NaTi2N3 (space group P-3m1)
functional: DFT-r2SCAN
calculated band gap: 1.40 eV

yttrium hexaboride (space group Pm-3m, #221)
functional: DFT-r2SCAN
bulk modulus: 180 GPa
experimental value: bulk modulus = 165.9 GPa (cubic CaB6-type, 300 K, synchrotron X-ray diffraction in diamond anvil cell)